When w-InN is calculated with MACE-MPA-0 (machine-learned potential), the atomic volume is 16.2 Å³ per atom. Experimentally, InN (P63mc) has a volume of 15.39 Å³/atom (diffraction).

When orthorhombic AgAsAu2S4 (space group Pmn2_1) is calculated with r2SCAN meta-GGA, the formation energy from the elements is -0.05 eV/atom.